## Al3P2As (P3m1)
PBEsol results
hole mass (harmonic mean over directions): 0.307 m_e
shear modulus (Hill average): 43.60 GPa
Young's modulus (Hill average): 111.1 GPa
elastic constant C11: 148.5 GPa
elastic constant C12: 52.94 GPa

## Ti2HfC3 (I4/mmm)
r2SCAN results
energy of formation: -1.02 eV/atom

## HfMoCP (P3m1)
r2SCAN results
volume: 13.7 Å³/atom

## RhCuAl4 (I422)
PBEsol results
volume: 14.9 Å³/atom

## WTaGe2Si2 (P4/mmm)
r2SCAN results
remark: without LO-TO splitting
top optical phonon: 408 cm-1

## TiWRuC (P-6m2)
PET-MAD-S 1.6 (machine-learned potential) results
shear modulus (Hill average): 103.4 GPa
Young's modulus (Hill average): 273.2 GPa
elastic constant C11: 426.9 GPa
elastic constant C12: 136.0 GPa
elastic constant C13: 173.5 GPa
elastic constant C33: 470.8 GPa

## antifluorite disodium oxide
PBEsol results
shear modulus (Hill average): 32.08 GPa
Young's modulus (Hill average): 78.86 GPa
elastic constant C11: 107.8 GPa
elastic constant C12: 18.92 GPa
elastic constant C44: 25.73 GPa

## WC-type vanadium mononitride
PBEsol results
density: 6.470 g/cm³
mean distance to the nearest neighbour: 2.041 Å
lattice constant a: 2.710 Å
lattice constant c: 2.621 Å
mean distance from the V site to its 6 nearest neighbours: 2.041 Å
expt.: VN (cubic, Fm-3m): density 6.11 g/cm³

## zinc-blende SiGe (F-43m), +1% biaxial strain in the (001) plane, other dimensions held
PBEsol results
calculated band gap: 0.39 eV
expt.: Si0.5Ge0.5 (alloy, amorphous): optical gap 1.45 eV (film, hydrogenated a-Si,Ge:H, about 50 at.% Ge, glow discharge, Tauc plot)

## omega-phase titanium, 4 GPa
r2SCAN results
volume: 16.5 Å³/atom
expt.: Ti (P63/mmc) at ambient pressure: volume 17.66 Å³/atom (diffraction)

## wurtzite indium(III) nitride, 20 GPa
PBEsol results
remark: doubtful: the gap is so narrow that the bands may be crossed or inverted
calculated band gap: 0.06 eV
expt.: InN (wurtzite, P63mc) at ambient pressure: band gap 0.7 eV (298 K, approximate)

## MgZnO2 (R-3m), +0.8% uniaxial strain along [1-100]
PBEsol results
shear modulus (Hill average): 83.37 GPa
Young's modulus (Hill average): 214.9 GPa
energy relative to the unstrained cell: 0.346 meV/atom
uniaxial stress, positive in tension: 1.890 GPa
Poisson's ratio (Hill average): 0.289